Measurements on unstrained Bi2Br9Cs3 (P-3m1) find a volume of 38.79 Å³/atom (diffraction). We ran r²SCAN on Bi₂Br₉Cs₃ perovskite ((0001)-plane biaxial strain: +1.5%) and found that its average volume per atom is 40.5 A^3/atom.

When trigonal CdMgO₃Zn [P3m1, no. 156] (P = 10 GPa) is calculated with r²SCAN, the average volume per atom is 12.4 A^3/atom.

We ran TM on RhPt [Pm-3m] and found that its average volume per atom is 14.7 A^3/atom.

When orthorhombic F₃P [Ama2, no. 40] (P = 1 GPa) is calculated with PBEsol+D3(BJ), the average volume per atom is 13.5 A^3/atom.

When tetragonal Al₄As₂GaP₃ [I4̄m2, no. 119] is calculated with PBEsol, the average volume per atom is 21.4 A^3/atom.

When rhombohedral Ga₃Hf₂W [R3̄m, no. 166] is calculated with PET-OMAD-S (machine-learned potential), the average volume per atom is 16.7 A^3/atom.

When orthorhombic Mo₂Si₄TaTi [Pmm2, no. 25] (under uniaxial strain of -1.5% in the [010] direction) is calculated with HISS, the average volume per atom is 14.5 A^3/atom.

We ran PBEsol on Ag2ZnTiTe4 [I-4] and found that its average volume per atom is 29.7 A^3/atom.

In the lab, BCo2 (I4/mcm) shows a volume of 8.85 Å³/atom (diffraction). When tetragonal BCo₂ [I4/mcm, no. 140] is calculated with SevenNet-l3i5 (machine-learned potential), the average volume per atom is 8.7 A^3/atom.

We ran r²SCAN on LaBrI2 [P21/m] and found that its average volume per atom is 37.4 A^3/atom.

We ran optB88-vdW on triclinic GeS₃SeSi [P1, no. 1] and found that its average volume per atom is 25.6 A^3/atom.

When monoclinic Be₃CdTe₄ [Cm, no. 8] is calculated with PET-OMAD-S (machine-learned potential), the average volume per atom is 25.0 A^3/atom.

Experiment gives PtS2 (P-3m1) a volume of 18.26 Å³/atom (diffraction). When hexagonal PtS₂ [P6₃mc, no. 186] is calculated with r2SCAN+D3(BJ), the average volume per atom is 19.2 A^3/atom.

When B2NAs [Pmn21] is calculated with PET-OMAD-S (machine-learned potential), the average volume per atom is 9.4 A^3/atom.

We ran MACE-MPA-0 (machine-learned potential) on monoclinic Mg₃S₂Se₄Zn₃ [Cm, no. 8] (under uniaxial strain of +1% in the [010] direction) and found that its average volume per atom is 24.3 A^3/atom.

When orthorhombic NiW [Pmma, no. 51] is calculated with PET-OMat-S (machine-learned potential), the average volume per atom is 13.3 A^3/atom.